Q: What does DFT (r2SCAN) give for BaSr2AlO4F (space group I4/mcm)?
A: The κL along c at 300 K (r2SCAN-BTE) is 3.51 W/mK.

Task: estimate the DFT (r2SCAN) result for MgCaSiO4 olivine (temperature: 300).
Answer: κL along c at 300 K (r2SCAN-BTE) 7.69 W/mK
In the lab, MgCaSiO4 (Pnma) shows a thermal conductivity of 3.19 W/(m K) (monticellite, 298 K).

Q: What does r²SCAN+rVV10 give for MgZn2S3 (space group Imm2) (temperature: 300)?
A: The κL along c at 300 K (r2SCAN-BTE) is 17.37 W/mK.

Q: What does r²SCAN+rVV10 give for GaCdCuS3 (space group Cc, monoclinic) (temperature: 300)?
A: The κL along c at 300 K (r2SCAN-BTE) is 4.60 W/mK.

Q: What does r²SCAN+rVV10 give for In2Zn3Te6 (space group C2, monoclinic) (temperature: 300)?
A: The κL along c at 300 K (r2SCAN-BTE) is 4.49 W/mK.

Task: estimate the DFT (r2SCAN) result for InLuO3 (space group Ibca, orthorhombic) (temperature: 300).
Answer: κL along c at 300 K (r2SCAN-BTE) 9.69 W/mK

Q: What does DFT (r2SCAN) give for Ga2AlN3 (space group Cmc21) (temperature: 300, grain: 20)?
A: The κL along c at 300 K (r2SCAN-BTE) is 123.09 W/mK.

Task: estimate the r²SCAN+rVV10 result for ordered Mg0.75Zn0.25Te (space group I-42m, tetragonal) (temperature: 300).
Answer: κL along c at 300 K (r2SCAN-BTE) 10.80 W/mK

Q: What does r²SCAN+rVV10 give for WSrN3 (space group P21/c, monoclinic) (temperature: 300, grain: 20)?
A: The κL along c at 300 K (r2SCAN-BTE) is 4.86 W/mK.

Q: What does DFT (r2SCAN) give for AlGaO3 (space group R-3, rhombohedral) (temperature: 300, grain: 20)?
A: The κL along c at 300 K (r2SCAN-BTE) is 17.47 W/mK.

Task: estimate the DFT (r2SCAN) result for Al3Mg2KSi2O10F2 (space group C2, monoclinic) (temperature: 300, grain: 20).
Answer: κL along c at 300 K (r2SCAN-BTE) 1.34 W/mK

Q: What does DFT (r2SCAN) give for AcNaS2 (space group R-3m, rhombohedral) (temperature: 300, grain: 20)?
A: The κL along c at 300 K (r2SCAN-BTE) is 1.13 W/mK.

Task: estimate the DFT (r2SCAN) result for ScInS3 (space group I41/amd) (temperature: 300, grain: 50).
Answer: κL along c at 300 K (r2SCAN-BTE) 3.25 W/mK and r2SCAN lattice thermal conductivity for 50 nm grains normalized to the bulk value at 300 K 39.6 %

Q: What does r²SCAN+rVV10 give for SnZnSb2 (space group I-42d, tetragonal) (temperature: 300)?
A: The κL along c at 300 K (r2SCAN-BTE) is 11.95 W/mK.
Measurements on SnZnSb2 (I-42d) find a thermal conductivity of 4.1 W/(m K) (polycrystal, 85% dense, 295 K, less the electrons' part, laser flash).

Q: What does DFT (r2SCAN) give for Cd2SnSiP4 (space group I-4) (temperature: 300)?
A: The κL along c at 300 K (r2SCAN-BTE) is 10.99 W/mK.

Q: What does DFT (r2SCAN) give for ordered Mg0.25Cd0.75S (space group Pmn21, orthorhombic) (temperature: 300)?
A: The κL along c at 300 K (r2SCAN-BTE) is 7.35 W/mK.

Q: What does DFT (r2SCAN) give for Al2Zn3S6 (space group R3, rhombohedral) (temperature: 300, grain: 1)?
A: The κL along c at 300 K (r2SCAN-BTE) is 10.64 W/mK.

Task: estimate the DFT (r2SCAN) result for ZnMgTeSe (space group Pca21, orthorhombic) (temperature: 300).
Answer: κL along c at 300 K (r2SCAN-BTE) 9.98 W/mK

Q: What does DFT (r2SCAN) give for Ga4GeSb2Se (space group I-42m, tetragonal)?
A: The κL along c at 300 K (r2SCAN-BTE) is 8.30 W/mK.

Q: What does DFT (r2SCAN) give for Sc3InS6 (space group R3)?
A: The κL along c at 300 K (r2SCAN-BTE) is 3.13 W/mK.

Task: estimate the r²SCAN+rVV10 result for Be2MgSe3 (space group Cmc21, orthorhombic) (temperature: 300).
Answer: κL along c at 300 K (r2SCAN-BTE) 20.57 W/mK

Task: estimate the r²SCAN+rVV10 result for Sn4CaTe5 (space group R-3m, rhombohedral) (temperature: 300).
Answer: κL along c at 300 K (r2SCAN-BTE) 0.94 W/mK

Q: What does DFT (r2SCAN) give for Ga2Si2O7 (space group P-1, triclinic) (temperature: 300)?
A: The κL along c at 300 K (r2SCAN-BTE) is 14.56 W/mK.

Task: estimate the DFT (r2SCAN) result for Cu2CdSiSe4 (space group I-42m) (temperature: 300).
Answer: κL along c at 300 K (r2SCAN-BTE) 3.07 W/mK

Task: estimate the DFT (r2SCAN) result for InZn2NaTe4 (space group I-4, tetragonal) (temperature: 300).
Answer: κL along c at 300 K (r2SCAN-BTE) 2.06 W/mK

Q: What does DFT (r2SCAN) give for GaCuTeSe (space group I212121, orthorhombic) (temperature: 300)?
A: The κL along c at 300 K (r2SCAN-BTE) is 7.00 W/mK.

Q: What does DFT (r2SCAN) give for Zn2SiTe4 (space group I-4, tetragonal) (temperature: 300)?
A: The κL along c at 300 K (r2SCAN-BTE) is 4.17 W/mK.

Task: estimate the DFT (r2SCAN) result for MgCu2SiSe3S (space group Cm, monoclinic).
Answer: κL along c at 300 K (r2SCAN-BTE) 4.67 W/mK

Q: What does DFT (r2SCAN) give for zircon-type HfSiO4 (temperature: 300, grain: 1)?
A: The κL along c at 300 K (r2SCAN-BTE) is 22.16 W/mK.
In experiments on it, the thermal conductivity is 13.3 W/(m K) (polycrystal, 97.6% dense, 303 K, laser flash and hot disk).

Task: estimate the r²SCAN+rVV10 result for ZnCdMg2Se4 (space group I-42m, tetragonal) (temperature: 300).
Answer: κL along c at 300 K (r2SCAN-BTE) 6.29 W/mK

Q: What does DFT (r2SCAN) give for CuHg2GaS4 (space group I-42m) (temperature: 300)?
A: The κL along c at 300 K (r2SCAN-BTE) is 0.73 W/mK and the increase in κL from natural abundance to isotopically pure at 300 K in r2SCAN is 0.53 %.

Q: What does DFT (r2SCAN) give for KCa2LaF8 (space group P4/mmm) (temperature: 300)?
A: The κL along c at 300 K (r2SCAN-BTE) is 3.05 W/mK.